Compound, Space group, Case, Method, Calculated widest gap near the Fermi level [eV], Calculated gap between filled and empty levels [eV], experiment
Al5PSb4, I-4, -, HISS, 2.028, 2.028, -
palmierite-type Ba3O8V2, -, "As dopant on an O site (5-fold site), 1/16 substitution", DFT (r2SCAN), 1.280, 0.591, "undoped Ba3O8V2 (R-3m): optical gap 3.57 eV (powder, diffuse reflectance edge)"